DFT results

We ran LDA on ordered CdTe0.75Se0.25 (space group P-43m) (+1% biaxial strain in the (111) plane) and found that its theoretical energy gap is 0.2 eV.
We ran LDA on ZrIr4Ga (space group F-43m) and found that its calculated density is 16.33 g/cm3, its average nearest-neighbor distance ⟨dNN⟩ is 2.696 Å, its unit cell dimension a is 7.232 Å and its ⟨d⟩ from the Ga site to its 16 NNs is 3.031 Å.
Measurements on CaSiO3 (cubic perovskite, Pm-3m) find a bulk modulus of 232 GPa (extrapolated to zero pressure, with K' = 4.8, multiple-anvil P-V-T). When CaSiO3 (space group Pm-3m) (on the lattice of PbSiO3) is calculated with revPBE, the B0 is 117 GPa.
When unstrained AlTaO4 (C2/m) is measured, the volume is 11.73 Å³/atom (diffraction). When aluminum orthotantalate (AlTaO4) (space group C2/c) (+1.5% biaxial strain in the (001) plane) is calculated with GGA-PBEsol, the average volume per atom is 10 A^3/atom.
When Ca2CdMn2O7 (space group Cmcm) is calculated with PBE+U, the heat of formation is -2.3 eV/atom.
When a 2D sheet of PtSSe (+1.6% biaxial strain in its plane) is calculated with MS2 (remark: doubtful), the IP is 5.8 eV.
We ran MACE-MPA-0 (machine-learned potential) on TaNbMo2Co8 (space group P3m1) (+2% uniaxial strain along [1-100]) and found that its average volume per atom is 13 A^3/atom.
Experiment gives unstrained Zn3P2 (P42/nmc) a band gap of 1.5 eV. When trizinc diphosphide (Zn3P2) (space group Ia-3) (+3% biaxial strain in the (001) plane, other dimensions held) is calculated with GGA-PBE, the theoretical direct band gap is 0.306 eV.
We ran rSCAN on GaAl5As6 (space group Pmm2) and found that its theoretical energy gap is 1.8 eV.
We ran MACE-MPA-0 (machine-learned potential) on Ni2AgSn (space group F-43m) (remark: without LO-TO splitting) and found that its highest optical phonon frequency at Γ is 178 cm-1.
We ran rev-vdW-DF2 on PbTiCSn (space group P3m1) (at 8 GPa) and found that its unit cell dimension a is 3.321 Å, its unit-cell edge length c is 24.47 Å, its calculated density is 8.222 g/cm3, its average nearest-neighbor distance ⟨dNN⟩ is 2.298 Å, its d_min(Pb–first shell) is 2.758 Å and its longest center-to-vertex distance in the Pb coordination polyhedron is 3.423 Å.
We ran GGA-PBE on CaGa (space group Cmcm) and found that its average volume per atom is 26 A^3/atom.
When ordered Sn0.125Si0.875 (space group I-42m) is calculated with r²SCAN, the B0 is 88 GPa.
When MgSnO2 (space group P4mm) is calculated with LDA, the theoretical energy gap is 1.5 eV.
We ran GGA-PBEsol on AlGaV2Se8 (space group C2) (remark: doubtful: the gap is so narrow that the bands may be crossed or inverted) and found that its theoretical direct band gap is 0.112 eV.
When InGa2As3 (space group Imm2) (+3% uniaxial strain along [001]) is calculated with GGA-PBE (remark: without LO-TO splitting), the highest optical phonon frequency at Γ is 242 cm-1.
We ran GGA-PBEsol on Mg5ZnSe6 (space group P4/mmm) and found that its c13 is 37.04 GPa, its c33 is 128.8 GPa and its c44 is 43.11 GPa.
We ran PBE+D3(BJ) on 3R-MoSSe (space group R3m) and found that its theoretical direct band gap is 1.644 eV.
When ordered ZnS0.8Te0.2 (space group I-4m2) (+1.5% biaxial strain in the (001) plane) is calculated with Stillinger-Weber (force field), the strain-induced change in total energy is 3.960 meV atom⁻¹ and the average in-plane normal stress (+ tensile, − compressive) is 1.944 GPa.
Experimentally, unstrained RbCl (rock salt, Fm-3m) has a Poisson's ratio of 0.297 (295 K, Hill average from single-crystal stiffnesses, ultrasonic pulse). When rubidium chloride (RbCl) (space group Fm-3m) (on the lattice of KCl) is calculated with r2SCAN+D3(BJ), the isotropic Poisson ratio (VRH) is 0.382.
When ordered Ta0.5Nb0.5N (space group P321) is calculated with GGA-PBEsol, the average volume per atom is 11 A^3/atom.
When D03 Fe3Ga (space group Fm-3m) (spins ferromagnetic) is calculated with vdW-DF-cx, the magnetization M is 1.5 μ_B/atom.
We ran LDA on a 2D sheet of WSSe (-0.8% biaxial strain in its plane) and found that its theoretical energy gap is 1.8 eV.
When PbSrZr2O6 (space group Cmmm) is calculated with WC, the theoretical energy gap is 3.0 eV.
When yttrium orthoscandate (YScO3) (space group P6_3/mmc) (+1.2% biaxial strain in the (10-10) plane) is calculated with GGA-PBE, the average volume per atom is 14 A^3/atom.
When Mg2ZnO3 (space group P-3m1) (-1% biaxial strain in the (11-20) plane) is calculated with PBEsol+D3, the average electron effective mass is 0.31 m₀.
We ran optB88-vdW on Pt3Zn3Sb2 (space group Pmm2) (remark: doubtful: it relaxed to a cell whose proportions differ from the given one's by over 8%) and found that its average volume per atom is 19 A^3/atom.
When Re6Co2PbO18 (space group R-3m) is calculated with PBE+U, the average volume per atom is 14 A^3/atom.
We ran LDA on AlInO3 (space group R3c) and found that its lowest optical phonon frequency at Γ (imaginary shown as negative) is 149.4 cm-1.
We ran GGA-PBEsol on Cr2AgTe4 (space group Fd-3m) (+0.5% biaxial strain in the (001) plane) and found that its magnetization M is 0.8 μ_B/atom.
When Cu10Hg2Sb4S13 (space group I-42m) (+2% biaxial strain in the (001) plane, other dimensions held) is calculated with GGA-PBEsol, the strain-induced change in total energy is 6.549 meV atom⁻¹ and the average in-plane normal stress (+ tensile, − compressive) is 2.778 GPa.
When witherite (BaCO3) (space group Pnma) is calculated with GGA-PBE, the theoretical energy gap is 4.5 eV.